crystal & space group & case & theory & remark & bulk modulus B [GPa] & measured \\
\hline
rock-salt BaTe & Fm-3m & - & PBE & - & 29 & bulk modulus = 29.4 GPa \\
KCsClI & No. 160 & - & PET-MAD-S 1.6 (machine-learned potential) & - & 13 & - \\
FePd2Ni3 & P4mm & - & MACE-MPA-0 (machine-learned potential) & - & 181 & - \\
In$_{2}$TlP$_{3}$ & No. 156 & - & PBEsol & - & 62 & - \\
PbGaLu & No. 74 & - & MACE-MPA-0 (machine-learned potential) & - & 38 & - \\
Ta$_{2}$LiKO$_{6}$ & No. 65 & - & SevenNet-l3i5 (machine-learned potential) & - & 136 & - \\
GaBP2 & P-4m2 & - & PBEsol & - & 117 & - \\
InCu$_{2}$LuO$_{4}$ & No. 164 & - & r2SCAN+D3(BJ) & - & 141 & - \\
Sn$_{3}$Ni$_{2}$Co$_{4}$Fe$_{3}$ & No. 164 & - & PET-OMat-S (machine-learned potential) & - & 148 & - \\
TiAl$_{2}$PbO$_{6}$ & No. 164 & - & SevenNet-l3i5 (machine-learned potential) & - & 144 & - \\
Mn6Ga2CN & P4/mmm & - & PET-OMat-S (machine-learned potential) & - & 157 & - \\
CSi$_{7}$ & No. 6 & - & r2SCAN & - & 108 & - \\
AlScY$_{6}$N$_{8}$ & No. 12 & - & PET-MAD-S 1.6+D3(BJ) (machine-learned potential) & - & 164 & - \\
GaSc$_{2}$N$_{3}$ & No. 164 & - & PBE & - & 200 & - \\
RuRe & No. 156 & - & PET-OMat-S (machine-learned potential) & - & 307 & - \\
In2GaAsSb2 & C2/m & C2 order with 50% unlike pairs & PET-MAD-S 1.6 (machine-learned potential) & - & 55 & - \\
Mo$_{2}$W$_{2}$S$_{7}$Se & No. 156 & - & GFN1-xTB (tight binding) & doubtful: it relaxed to a cell whose proportions differ from the given one's by over 8% & 58 & - \\
RuPbO$_{3}$ & No. 221 & using the BaRuO$_{3}$ cell parameters & PET-OMat-S (machine-learned potential) & - & 132 & unstrained RuPbO3 (orthorhombic perovskite Pbnm, Pnma): bulk modulus = 189.8 GPa (powder, 300 K, synchrotron XRD in diamond anvil cell) \\
Cd$_{2}$MnS$_{3}$ & No. 119 & - & MACE-MPA-0 (machine-learned potential) & - & 52 & - \\
AgTh$_{2}$ & No. 140 & - & PBEsol & - & 82 & - \\
RuBiO$_{3}$ & No. 160 & - & MACE-MPA-0 (machine-learned potential) & - & 117 & - \\
Hf$_{3}$Si$_{3}$N$_{8}$ & No. 174 & - & MACE-MPA-0 (machine-learned potential) & - & 140 & - \\
L12 ScIr3 & Pm-3m & - & LDA & - & 292 & - \\
AlGa$_{2}$SbAs$_{2}$ & No. 156 & - & PET-OMAD-S (machine-learned potential) & - & 58 & - \\